zinc selenate in I41/a
functional: r2SCAN
mean atomic volume: 12.2 Å^3/atom

molybdenum hexafluoride in R-3
functional: rVV10
mean atomic volume: 14.0 Å^3/atom
experiment: MoF6 (Pnma): volume 14.16 Å³/atom (diffraction)